According to DFT (r2SCAN), NbReCl<sub>6</sub> [Fm-3m] has a mean atomic volume of 29 Å^3/atom. According to r2SCAN+U, MnFeVO<sub>6</sub> [P-42<sub>1</sub>m] has a mean atomic volume of 10 Å^3/atom. At the optB86b-vdW level, RbSbSe [Pnma] shows a mean atomic volume of 36 Å^3/atom. According to DFT (r2SCAN), HgFeS<sub>2</sub> [I-42d] has a mean atomic volume of 22 Å^3/atom. At the DFT (r2SCAN) level, Mg3ReN4 [I-42m] shows a mean atomic volume of 13 Å^3/atom. According to DFT (PBE), Zn2SiS4 [I-4] has a mean atomic volume of 21 Å^3/atom. According to DFT (r2SCAN), Tl<sub>2</sub>AlF<sub>5</sub> [P4/mbm] has a mean atomic volume of 18 Å^3/atom. Measurements on Tl2AlF5 (Cmcm) find a volume of 19.32 Å³/atom (diffraction). At the DFT (r2SCAN) level, Li<sub>7</sub>SbO<sub>6</sub> [R3] shows a mean atomic volume of 9 Å^3/atom. Experimentally, it has a volume of 9.05 Å³/atom (diffraction). At the DFT (r2SCAN) level, La2PdH2O2 [I4/mmm] shows a mean atomic volume of 16 Å^3/atom. At the DFT (r2SCAN) level, La<sub>4</sub>Cu<sub>3</sub>MoO<sub>12</sub> [Pmmn] shows a mean atomic volume of 15 Å^3/atom. Experimentally, La4Cu3MoO12 (Pm) has a volume of 14.90 Å³/atom (153 K, diffraction). According to r2SCANh, Lu3Ta2O9(OH) [Cc] has a mean atomic volume of 12 Å^3/atom. At the DFT (r2SCAN) level, alpha-HC(NH<sub>2</sub>)<sub>2</sub>SnI<sub>3</sub> [Amm2] shows a mean atomic volume of 21 Å^3/atom. Measurements on it find a volume of 21.13 Å³/atom (340 K, diffraction).